Crystal & Symmetry & System & Functional & Remark & Result & lab value \\
\hline
rutile SnO2 & P42/mnm & +3.6% uniaxial strain along [001] & DFT (r2SCAN) & - & cell volume per atom 12 Å³ per atom & unstrained SnO2 (P42/mnm): volume = 11.91 Å³/atom (diffraction) \\
monoclinic Cs$_{4}$H$_{4}$TeS$_{3}$ & Cm & - & vdW-DF3-opt2 & doubtful: it includes the strain energy of another functional's geometry & E$_{form}$ -0.7 eV atom⁻¹ & - \\
monoclinic InBi$_{2}$TeSe$_{3}$Cl & Cm & - & DFT (r2SCAN) & - & average ε$_{∞}$ 10.19; orientationally averaged refractive index in the long-wavelength limit 3.192 & - \\
Ti3Nb2Pd & P4/mmm & - & DFT-PBEsol & - & E$_{form}$ -0.2 eV atom⁻¹ & - \\